{"formula": "ScAlO3", "sg": "R3c", "xc": "rSCAN", "direction-averaged hole mass mh (harmonic mean) [m_e]": 1.129}
{"formula": "TiHfO4", "sg": "Pnc2, No. 30", "xc": "PET-OMat-S (machine-learned potential)", "volume [Å³/atom]": 12}
{"formula": "gallium tantalate", "sg": "C2, No. 5", "lab value": "GaTaO4 (P2/c): band gap 4.61 eV (powder, diffuse reflectance)", "xc": "DFT-LDA", "calculated VBM–CBM gap [eV]": 3.3}
{"formula": "cadmium telluride", "case": "-0.5% uniaxial strain along [111]", "xc": "r2SCAN+D3(BJ)", "E_strain [meV per atom]": 0.182, "stress along the uniaxial loading direction (positive for tension) [GPa]": -0.262}
{"formula": "Ga5AlPAs5", "sg": "Pm, No. 6", "xc": "DFT-LDA", "remark": "doubtful: it includes the strain energy of another functional's geometry", "enthalpy of formation [eV/atom]": -0.3}
{"formula": "rhombohedral BaTiO3", "sg": "R3m", "lab value": "BaTiO3 (tetragonal perovskite): band gap 3.2 eV (approximate value)", "xc": "B3LYP", "calculated VBM–CBM gap [eV]": 4.2}
{"formula": "Sc2Y2AlN5", "sg": "I4mm", "xc": "GGA-PBEsol", "remark": "doubtful: the gap is so narrow that the bands may be crossed or inverted", "calculated VBM–CBM gap [eV]": 0.0}
{"formula": "WMoN2", "sg": "Pmm2, No. 25", "case": "+2% uniaxial strain along [100]", "xc": "GGA-PBEsol", "avg. Fermi velocity vF [10⁵ m/s]": 5.341}
{"formula": "cuprokalininite (copper thiochromite)", "case": "at 1.5 GPa", "lab value": "CuCr2S4 (spinel, Fd-3m) at ambient pressure: band gap 0 eV (metallic, no gap)", "xc": "HSEsol", "calculated VBM–CBM gap [eV]": 0.0}
{"formula": "GaTaN2O", "sg": "C2/m", "case": "on the lattice of AlTaN2O", "xc": "GGA-PBEsol", "me* [m_e]": 0.50}
{"formula": "CsTlNb2O7", "sg": "P4/mmm, No. 123", "case": "at 8 GPa", "xc": "GGA-PBEsol", "cell length a [Å]": 3.786, "lattice constant c [Å]": 10.85, "calculated density [g/cm3]": 6.779, "average nearest-neighbour interatomic distance [Å]": 2.072, "distance from niobium to the closest atom in its first coordination shell [Å]": 1.769, "longest Nb–X distance (X = first-shell neighbor) [Å]": 1.944}
{"formula": "HfMoVC2", "sg": "R3m, No. 160", "xc": "PET-OMat-S (machine-learned potential)", "G_Hill [GPa]": 116.4, "polycrystalline Young's modulus (Hill) [GPa]": 296.8, "C11 [GPa]": 403.1, "C12 [GPa]": 109.5, "C13 [GPa]": 138.5, "C33 [GPa]": 404.3}